Computed values

When a sheet of WMoS4 is calculated with DFT-PBEsol, the computed band gap is 1.71 eV.

We ran HSE06@PBE on trigonal Ca$_3$SnBr$_8$ (space group #156) and found that its computed smallest direct gap is 3.291 eV.

When monoclinic yttrium niobate (space group #14) is calculated with vdW-DF (remark: doubtful), the electron effective mass is 0.70 m_e.

When trigonal ordered Ge$_{0.375}$Si$_{0.625}$ (space group #156) (ε$_{biax}$ = -1% in the (0001) plane) is calculated with GW (G0W0@PBE), the computed band gap is 0.67 eV.

We ran DFT-PBE on monoclinic ordered Sn$_{0.2}$Ge$_{0.1}$Si$_{0.7}$ (space group #8) (ε$_{biax}$ = +2% in the (010) plane) (remark: doubtful: the gap is so narrow that the bands may be inverted) and found that its electron effective mass is 0.27 m_e.

When Zn5SSe2Te2 (space group Imm2) (-1.6% uniaxial strain along [100]) is calculated with CHGNet 0.3.0 (machine-learned potential), the volume is 25.1 Å³/atom.

As measured, LaAu (Cmcm) has a = 3.95, b = 11.2, c = 4.78 Å (on the paper's own axes). When LaAu (space group Cmcm) is calculated with DFT-PBEsol, the lattice constant a is 3.941 Å, the lattice constant b is 11.36 Å, the lattice constant c is 4.749 Å, the density is 10.49 g/cm³, the mean distance to the nearest neighbour is 3.104 Å and the shortest distance from Au to its first shell of neighbours is 3.069 Å.

When orthorhombic ScCuOTe (space group #25) is calculated with DFT-PBEsol, the longest distance from Te to its first shell of neighbours is 2.526 Å.

In the lab, unstrained SiO2 (quartz, P3121) shows a band gap of 9.0 eV (approximate). We ran HSE06@PBE on SiO2 (space group Fd-3m) (+2.4% uniaxial strain along [111]) and found that its computed band gap is 7.03 eV.

We ran PBE+D3(BJ) on WVS4 (space group P-6m2) and found that its magnetic moment is 0.13 μB/atom.

In experiments on In0.25Ga0.75N (alloy, wurtzite, P63mc), the band gap is 2.71 eV (film, spectroscopic ellipsometry). When tetragonal ordered In$_{0.25}$Ga$_{0.75}$N (space group #115) (ε$_{biax}$ = +2.4% in the (001) plane) is calculated with HSE06@PBE, the computed smallest direct gap is 1.971 eV.

We ran PET-OMat-S (machine-learned potential) on tetragonal ordered Hf$_{0.5}$Ti$_{0.5}$O$_2$ (space group #119) and found that its volume is 12.9 Å³/atom.

When rhombohedral MgZn$_5$O$_6$ (space group #146) (at p = 6 GPa) is calculated with rigid-ion Morse (force field), the volume is 11.3 Å³/atom.

When TiTaNbMo3 (space group Cmm2) is calculated with rSCAN, the density of states within about 0.2 eV of the Fermi level is 0.914 states/eV per atom.

We ran DFT-PBEsol on HfTi3O8 (space group Cm) (+1.2% biaxial strain in the (001) plane) and found that its electron effective mass is 0.69 m_e.

Measurements on Bi2S3 (Pnma) find a volume of 25.35 Å³/atom (diffraction). When rhombohedral bismuth sulfide (space group #166) is calculated with r2SCAN+rVV10, the volume is 26.2 Å³/atom.

When monoclinic Rh$_2$NiCu (space group #8) (uniaxial [100] strain of +1.5%) is calculated with PET-OMat-S (machine-learned potential), the volume is 12.9 Å³/atom.

We ran MACE-MPA-0 (machine-learned potential) on a two-dimensional crystal of TaTeSe and found that its lowest optical phonon at the zone centre (negative if imaginary) is 108.2 cm⁻¹.

Experiment gives Re (P63/mmc) a volume of 14.71 Å³/atom (diffraction). We ran DFT-PBEsol on hexagonal close-packed rhenium and found that its volume is 14.6 Å³/atom.

When orthorhombic Mg$_3$SiTe (space group #47) is calculated with MACE-MPA-0 (machine-learned potential), the formation energy is -0.17 eV/atom.

Measurements on unstrained NiFe (alloy, Fm-3m) find a saturation moment per atom of 1.64 μB (magnetic induction). We ran DFT-PBE on L10 NiFe (space group P4/mmm) (+0.5% biaxial strain in the (001) plane) and found that its magnetic moment is 1.64 μB/atom.

In the lab, TiO2 (Pbcn) shows a band gap of 3.18 eV (powder, nanostructure, valence-loss EELS and UV-VIS diffuse reflectance). We ran DFT-HSE06 on α-PbO2-type titanium dioxide and found that its computed band gap is 4.03 eV.

We ran PET-OMAD-S (machine-learned potential) on rhombohedral ordered TiS$_{1.75}$Se$_{0.25}$ (space group #160) and found that its elastic constant C44 is 28.46 GPa, its Poisson's ratio (Hill average) is 0.258, its longitudinal speed of sound in a polycrystal is 4.883 km/s, its transverse speed of sound in a polycrystal is 2.789 km/s and its elastic Debye temperature is 347.2 K.

We ran PBE+D3(BJ) on rhombohedral Sb$_{16}$Te$_3$ (space group #166) (ε$_{biax}$ = +2% in the (0001) plane) and found that its strain normal to the (0001) plane is -2.129 %.